Calculations on hcp Ru in P63/mmc (+2.25% shear strain between [0001] and [1-100]) with GFN1-xTB (tight binding) (remark: without LO-TO splitting) yield a maximum zone-center phonon frequency (no LO-TO splitting) of 205 1/cm.
With PBEsol, we obtain for CrW2Ta2Zr in No. 12 (remark: without LO-TO splitting) a maximum zone-center phonon frequency (no LO-TO splitting) of 373 1/cm.
With LDA, we obtain for MgGeN2 in R3m (+2% biaxial strain in the (0001) plane, other dimensions held) (remark: doubtful; without LO-TO splitting) a maximum zone-center phonon frequency (no LO-TO splitting) of 812 1/cm.
Calculations on CsCu2I3 in Cmcm with WC (remark: without LO-TO splitting) yield a maximum zone-center phonon frequency (no LO-TO splitting) of 168 1/cm.
With PET-MAD-S 1.6 (machine-learned potential), we obtain for InGaAlP3 in P3m1 (remark: without LO-TO splitting) a maximum zone-center phonon frequency (no LO-TO splitting) of 433 1/cm.
Calculations on CdZnO2 in P-4m2 with PET-MAD-S 1.6 (machine-learned potential) (remark: without LO-TO splitting) yield a maximum zone-center phonon frequency (no LO-TO splitting) of 504 1/cm.
With PET-MAD-S 1.6 (machine-learned potential), we obtain for Cu5Ir5YNa in No. 35 (remark: without LO-TO splitting) a maximum zone-center phonon frequency (no LO-TO splitting) of 318 1/cm.
Calculations on HfZr2CN2 in No. 156 with MACE-MPA-0 (machine-learned potential) (remark: without LO-TO splitting) yield a maximum zone-center phonon frequency (no LO-TO splitting) of 517 1/cm.
Calculations on Nb2Ru3Ag in R-3m with PET-OMat-S (machine-learned potential) (remark: without LO-TO splitting) yield a maximum zone-center phonon frequency (no LO-TO splitting) of 335 1/cm.
Calculations on ordered In0.5Ga0.5N in No. 115 (-0.5% (001) biaxial strain) with r²SCAN+D4 (remark: without LO-TO splitting) yield a maximum zone-center phonon frequency (no LO-TO splitting) of 643 1/cm.
Calculations on SnPdNi2 in No. 225 with PBE (remark: without LO-TO splitting) yield a maximum zone-center phonon frequency (no LO-TO splitting) of 209 1/cm.
With PBE, we obtain for WCaO4 in No. 88 (remark: without LO-TO splitting) a maximum zone-center phonon frequency (no LO-TO splitting) of 889 1/cm. In experiments on it, the highest zone-centre phonon is 911 cm⁻¹ (room-temperature Raman scattering).